Computed values

PET-OMat-S (machine-learned potential) gives monoclinic Y₂Al₄InGaN₈ (space group C2/m) a transverse sound velocity vt of the polycrystalline aggregate of 4.401 km s⁻¹ and a θD from elastic constants of 659.4 K.
HSE06@PBE predicts that a (112̄0)-oriented surface of trigonal AlYO₃ (space group P3m1) (film 9.9 angstroms in thickness) has a calculated minimum direct band gap of 5.048 eV.
PET-OMAD-S (machine-learned potential) gives tetragonal Sr₂Cu₆P₅ (space group I4/mmm) a formation energy of -0.51 eV atom⁻¹.
HSE06@PBE gives the N(O) defect (2-fold site) in trigonal Li₂PbMgP₂O₈ (space group P3̄) (doped with 12.5% nitrogen) a calculated largest spacing between adjacent energy levels near the Fermi level of 2.544 eV, a calculated HOMO-LUMO energy gap ΔEHL of 1.843 eV, a total spin moment ms of the cell of 1 μB and a maximum local spin moment of 0.289 μB.
optB88-vdW predicts that a nanosheet of monoclinic HfTiGe₂Te₈ (space group Cm) (N = 2 layers) has an ionization potential (IP) of 4.86 eV.
MACE-MPA-0+D3(BJ) (machine-learned potential) gives a nanosheet of rhombohedral Al₂SeS (space group R3m) (N = 4 layers) a cleaving energy of 0.16 J/m².
PBE gives the Va(S)× defect (next to 4 Sc and 1 V) in tetragonal ScVSi₂S₂ (space group P4mm) (24-atom supercell, referenced to the pure elements) a defect formation enthalpy ΔHf of 2.56 eV.
PBEsol predicts that the Pdᵢ× defect in cubic Pd (space group Fm3̄m) (27-atom host supercell) (remark: doubtful) has a density of states N(E) averaged over approximately EF ± 0.4 eV of 1.482 states/eV per atom.
optB86b-vdW predicts that a nanosheet of hexagonal BN (space group P6̄m2) (thickness 1 layer) has a cleaving energy of 0.42 J/m².
PBE+D3(BJ) gives the As(S) defect (site 1 of 3) in trigonal Zr₂S₃Se (space group P3m1) (doped with 16.7% arsenic) a lattice constant a of 3.636 angstrom, a unit-cell edge length c of 11.90 angstrom, an average distance from the dopant site to its 3 nearest neighbors of 2.750 angstrom and a change in cell volume per atom of -0.352 %.
r²SCAN predicts that the Sc(Li)× defect in cubic LiCoSc₂ (space group Fm3̄m) (32-atom host supercell) has an avg. 1NN radial relaxation around the defect (+ outward, − inward) of 0.097 angstrom and a largest displacement of a host atom of 0.097 angstrom.
PBE+D3(BJ) gives a nanosheet of monoclinic Bi₄S₃Te₃ (space group Cm) (thickness 1 layer) (remark: doubtful) an electron affinity of 4.27 eV.
PBE+D3(BJ) predicts that the (11-20) surface of 15R-ZnS (space group R3m) (5.8 Å film) (remark: doubtful: it includes the strain energy of another functional's geometry) has a surface formation energy of 0.78 J/m².
PBEsol predicts that tetragonal LiCuO (space group I4/mmm) has a cell volume per atom of 11.2 Å^3/atom. Experimentally, it has a volume of 11.50 Å³/atom (diffraction).
PBE predicts that orthorhombic MgZnSnO₄ (space group Pmc2₁) has a hole effective mass mh* harmonically averaged over directions of 2.217 m_0.
PBEsol predicts that a (112̄0)-oriented surface of trigonal Cu₂GaAl₂ (space group P3m1) (film 8.2 angstroms in thickness) (remark: doubtful) has a density of states N(E) averaged over approximately EF ± 0.2 eV of 0.260 states/eV per atom.
PBEsol predicts that monoclinic SnGe₅N₈ (space group Pm) (remark: doubtful) has a mass density of 5.411 g/cm3.
Stillinger-Weber (force field) gives cubic ZnCd₃Se₄ (space group P4̄3m) a cell volume per atom of 26.4 Å^3/atom.
PBEsol gives the v(Ge)× defect in orthorhombic GeC₂Si₅ (space group Amm2) (32-atom host supercell) (remark: doubtful: the average over energy may be far from the value at the Fermi level itself, and can even change the other way) a density of states N(E) averaged over approximately EF ± 0.4 eV of 0.175 states/eV per atom.
PBE+D3(BJ) predicts that a nanosheet of rhombohedral InGaSe₂ (space group R3m) (N = 3 layers) (remark: doubtful) has an ionization potential (IP) of 5.64 eV.
PBEsol predicts that the (11-20) surface of Pb5S3Te2 (space group R-3m) (4.3 Å film) has an ionization potential (IP) of 4.67 eV.
PET-OMat-S (machine-learned potential) predicts that tetragonal Nb₄CN₂ (space group I4̄m2) has a shear modulus (VRH average) of 133.5 GPa, an aggregate Young's modulus Y (VRH) of 339.9 GPa, a second-order elastic constant C11 of 533.5 GPa, a second-order elastic constant C12 of 105.3 GPa, a second-order elastic constant C13 of 123.9 GPa and a second-order elastic constant C33 of 470.3 GPa.
PET-MAD-S 1.6 (machine-learned potential) gives a (0 1 0)-oriented surface of orthorhombic ThReB₄ (space group Cmmm) (film 9.5 angstroms in thickness) a surface formation energy of 2.46 J/m².
r2SCAN+D3(BJ) predicts that the As(Te) defect (site 5 of 5) in monoclinic Sb₆SeTe₈ (space group Cm) (doped with 4.17% arsenic) has a lattice constant a of 7.343 angstrom, a b of 12.63 angstrom, a unit-cell edge length c of 10.51 angstrom, an average distance from the dopant site to its 6 nearest neighbors of 2.964 angstrom and a change in cell volume per atom of -1.681 %.
PBEsol predicts that a (0 1 0)-oriented surface of brookite TiO₂ (space group Pbca) (film 9.2 angstroms in thickness) has a surface formation energy of 1.02 J/m². When TiO2 (brookite, Pbca) is measured, the mean surface energy is 1 J/m² (calorimetry).
PBE gives a (112̄0)-oriented surface of trigonal Ge₃C (space group P3m1) (film 5.3 angstroms in thickness) a workfunction of 4.78 eV.
PBE+D3 predicts that the (11-20) surface of BaGeF6 (space group R-3m) (11.2 Å film) has a surface formation energy of 0.36 J/m².
RPBE gives a (0 1 0)-oriented surface of monoclinic CuIn₂ (space group C2/m) (film 8.6 angstroms in thickness) a calculated E_gap of 0.00 eV.
PBE0@PBE gives monoclinic Hg₂Zn₃S₅ (space group Cm) a calculated largest spacing between adjacent energy levels near the Fermi level of 1.968 eV and a calculated HOMO-LUMO energy gap ΔEHL of 1.968 eV.
B3LYP gives the (001) surface of YSc2N3 (space group Cmcm) (9.3 Å film) an ionization potential (IP) of 3.94 eV.
PBE gives a (112̄0)-oriented surface of δ1-MoN (film 7.2 angstroms in thickness) a workfunction of 4.32 eV. As measured, MoN (phase not stated) has a work function of 5.33 eV (capacitor top electrode material).
r²SCAN predicts that a (0 1 0)-oriented surface of orthorhombic CdHg₂Zn₂Te₅ (space group Imm2) (film 4.5 angstroms in thickness) has an electron affinity of 3.48 eV.